Computed values

According to PBE+D3(BJ), a free-standing 2D crystal of NbWS2Se2 [Cm] (1-layer-thick film) (remark: doubtful) has a work function Φ of 5.35 eV. At the GGA-PBEsol level, In substituting for Sn (site 1 of 4) in Sn4Ge9Si3 [P3m1] (8.33% In) shows a lattice parameter a of 4.118 Å, a unit-cell edge length c of 27.26 Å, a mean dopant–neighbour distance over the 4 closest atoms of 2.585 Å and a volume change per atom of -0.124 %. According to GGA-PBEsol, WCoSi [Pnma] has a V/N of 12.3 A^3/atom. At the GGA-PBEsol level, the (100) face of Si2CGe [Pmn2_1] (t_film = 5.1 Å) shows a density of states within about 0.2 eV of the Fermi energy of 0.444 states/eV per atom. At the PET-OMAD-S+D3(BJ) (machine-learned potential) level, AgInI4 [P2/m] shows a Hill shear modulus of 10.84 GPa, an E_VRH of 28.41 GPa and a Poisson's ratio (Voigt–Reuss–Hill average) of 0.311. At the PBE+D3(BJ) level, ordered Ge0.5Si0.5P [Cm] shows an average interlayer spacing of 6.170 Å. According to PET-OMAD-S (machine-learned potential), selenium-site bromine (3-fold site) in Chevrel-phase Mo6TlSe8 (1 out of 16) has a substitutional energy of -0.26 eV. At the GGA-PBEsol level, the (100) face of GeSc2Te4 [I-4m2] (t_film = 8.7 Å) shows an E_vac − E_VBM of 4.71 eV. At the GGA-PBEsol level, a neutral As vacancy (site 3 of 4) in a sheet of As2S3 (20-atom cell) (remark: doubtful) shows a work function Φ of 4.97 eV. At the GGA-PBE level, a neutral Nb-on-Ta antisite (site 1 of 2) in VTa2NbO8 [Cmm2] (24-atom cell) shows a density of states within about 0.4 eV of the Fermi energy of 0.436 states/eV per atom, a spin polarisation in the vicinity of the Fermi level of 34.75 %, a net magnetic moment of the simulation cell (spin only) of 6.377 μ_B and a maximum local spin moment of 2.177 μ_B. According to revPBE, CsRbNaScF6 [F-43m] has a V/N of 18.3 A^3/atom. At the GGA-PBEsol level, RhCo [P-6m2] shows a density of states within about 0.2 eV of the Fermi energy of 1.146 states/eV per atom, a mean Fermi velocity ⟨v_F⟩ of 3.488 10⁵ m/s, a spin polarisation in the vicinity of the Fermi level of -18.73 % and a maximum local spin moment of 1.944 μ_B. At the r²SCAN level, the (001) face of Ti2Pd3 [Cmcm] (t_film = 9.1 Å) shows a work function Φ of 4.38 eV. According to HSE06@PBE, a sheet of beta-GaS [P63/mmc] (1 layer) has a calculated band gap E_g of 3.31 eV. When GaS (hexagonal layered, P63/mmc) is measured, the optical gap is 3.02 eV (few layers, film, 2 layers, UV-visible absorption spectroscopy). According to BLYP, a neutral Zn-on-Sb antisite (site 3 of 4) in Fe2ZnHgSb4 [P-3m1] (48-atom cell, from the pure elements) (remark: doubtful: it includes the strain energy of another functional's geometry) has a defect formation enthalpy ΔH_f of -0.39 eV. At the GGA-PBE level, a neutral silicon-on-niobium antisite in TiNbSi4 [F222] (supercell of 36 atoms) shows a density of states within about 0.4 eV of the Fermi energy of 0.357 states/eV per atom. According to GGA-PBEsol, the (010) face of WRuO4 [Cmmm] (t_film = 13.7 Å) has a density of states within about 0.2 eV of the Fermi energy of 0.459 states/eV per atom. According to GGA-PBEsol, the (001) face of W2Mo [I4/mmm] (t_film = 4.7 Å) has a work function Φ of 4.31 eV. According to DFT-LDA, the (010) face of ordered GeS0.2Te0.8 [Cm] (t_film = 8.1 Å) has an electron affinity χ of 4.30 eV. According to r²SCAN, the neutral nitrogen vacancy (next to 6 Sc) in ordered Sc0.75Al0.25N [R-3m] (vs. pure elements, 32 atoms/cell) has a defect formation enthalpy ΔH_f of 4.41 eV. At the DFT-LDA level, a free-standing 2D crystal of BN [Fmm2] (3 monolayers) shows a hole effective mass (harmonic mean over directions) of 0.676 m_0. According to MS2, the (110) face of ZB GaAs (t_film = 22.4 Å) has an E_vac − E_VBM of 5.10 eV. Experiment gives the (110) surface of GaAs (F-43m) an ionisation energy of 5.56 eV ((110) face). According to GGA-PBEsol, Cs2PbSnBr2Cl4 [I4/mmm] has a V/N of 35.9 A^3/atom. According to rev-vdW-DF2, a neutral germanium-on-tellurium antisite (next to 6 Sb) in GeSb2STe3 [R3m] (supercell of 28 atoms) has an avg. 1NN radial relaxation around the defect (+ outward, − inward) of -0.176 Å and a maximum host-atom displacement of 0.460 Å. According to DFT-LDA, TiOBr [Pmmn] has a calculated band gap E_g of 0.00 eV. As measured, it has an optical gap of 2.0 eV (roughly, between 4 and 300 K, by optical transmittance, on a single crystal). At the r²SCAN level, Na2CuTiS4 [P-6m2] shows a lattice parameter a of 4.048 Å and a unit-cell edge length c of 11.71 Å. At the GGA-PBEsol level, the neutral scandium vacancy (site 1 of 2) in Sc2Y2AlN5 [R3m] (vs. pure elements, 30 atoms/cell) shows a defect formation enthalpy ΔH_f of 9.93 eV. At the GGA-PBE level, the (010) surface of TiGeO4 [Cmmm] (16.3 Å film) shows an E_vac − E_VBM of 7.60 eV. At the RPBE level, tungsten-site bismuth (next to 2 Ta and 6 W) in ordered TaW1.5Mo0.5 [Cmm2] (with 16.7% bismuth) shows a density of states within about 0.4 eV of the Fermi energy of 0.649 states/eV per atom. According to r²SCAN, CdIn2Se2S2 [C2] has a V/N of 27.8 A^3/atom. According to SCAN, the neutral bromine vacancy in vacancy-ordered double perovskite Cs2PtBr6 (supercell of 36 atoms) has a net magnetic moment of the simulation cell (spin only) of 1 μ_B and a maximum local spin moment of 0.466 μ_B. According to GGA-PBE, NaBiO2 [C2/c] has an E_form of -1.38 eV per atom.